Calculated properties

Compound, Space group, System, Method, Theoretical band gap [eV], observed
hexagonal Sc3CoIn, P63/mmc, -, r²SCAN+rVV10, 0.00, -
orthorhombic Sn3Si6C (010) surface, Imm2, 5.9 Å thick, optB88-vdW, 0.00, -
rhombohedral Y4N3 (11-20) surface, R-3m, 5.2 Å thick, GGA-PBEsol, 0.00, -
CsCuF3, I4/mcm, -, GGA-PBEsol, 0.00, -
tetragonal SrAuCuGe2 (100) surface, I-4m2, 10.9 Å thick, HSE06 hybrid DFT, 0.00, -
monoclinic LaAgCu, C2/m, -, HSEsol, 0.00, -
Au3Sn3Bi, R-3, "(0001) surface, 12.1 Å film", HISS, 0.00, -
Mn6Co5Pt, Immm, -, HSE06 hybrid DFT, 0.00, -
orthorhombic TiNb2Mo3 (010) surface, Amm2, 11.4 Å thick, HSE06 hybrid DFT, 0.00, -
orthorhombic YScPd (001) surface, Pnma, 8.3 Å thick, HSE06 hybrid DFT, 0.00, -
orthorhombic SrZnGa (100) surface, Imm2, 9.2 Å thick, GGA-PBEsol, 0.00, -
tetragonal RuRh2, I4/mmm, -, r2SCAN meta-GGA, 0.00, -
tetragonal BaIr4Ge6 (001) surface, I-42m, 4.5 Å thick, r²SCAN+rVV10+SOC, 0.00, -
tetragonal Pb3Sn2S4Se (110) surface, I4mm, 11.7 Å thick, HSE06 hybrid DFT, 1.11, -
tetragonal BaAg2GaGe (100) surface, P4/nmm, 9.1 Å thick, HSEsol, 0.00, -
Co2V2O7, C2/m, -, PBEsol+DMFT, 1.93, -
monoclinic LaBiO4 (001) surface, C2/c, 10.3 Å thick, HSE12, 2.71, -
tetragonal MgCdSSe, P4/mmm, -, HSE06 hybrid DFT, 0.54, -
tetragonal TlS, I4/mcm, "(100) surface, 11.5 Å film", HSE06 hybrid DFT, 1.81, "bulk TlS (I4/mcm): band gap 0.96 eV (single crystal, thermal gap from intrinsic conductivity normal to the cleavage plane)"
VCoAs, Pnma, -, HISS, 0.00, -
trigonal Cs2CeCl6 (0001) surface, P-3m1, 18.0 Å thick, r2SCAN meta-GGA, 1.89, -
hexagonal TaIrCo, P63/mmc, -, HSE06 hybrid DFT, 0.00, -
orthorhombic SrZnOTe (100) surface, Cmc21, 4.2 Å thick, HISS, 3.49, -
hexagonal Ti3Ir2In3, P-62m, -, HSE06 hybrid DFT, 0.00, -
monoclinic Ca2AlNbO6 (010) surface, P21/c, 5.4 Å thick, HSE06 hybrid DFT, 4.67, -
tetragonal ordered InP0.5Sb0.5, I-42d, -, rMS-RPBEl, 0.21, -
tetragonal Au4GaSnSb2 (100) surface, I4/mmm, 5.6 Å thick, HISS, 0.00, -
CoGe2, -, "thin film exposing the (100) face, t ≈ 7 Å, outermost Co atoms replaced with Pt", GGA-PBEsol, 0.00, -
tetragonal MoSn2O6 (001) surface, P42/mnm, 9.7 Å thick, HSE06 hybrid DFT, 2.55, -
K5AuCl4, C2/m, -, HSE12s+SOC, 3.65, -
orthorhombic Bi2GeO5, Cmc21, -, GW (G0W0@r²SCAN), 3.71, "Bi2GeO5 (orthorhombic, Cmc21): optical gap 3.35 eV (powder, nanostructure, from absorption edge near 370 nm, nanosheet microflowers, UV-vis diffuse reflectance)"
V5Pd, Cmmm, -, r2SCAN meta-GGA, 0.00, -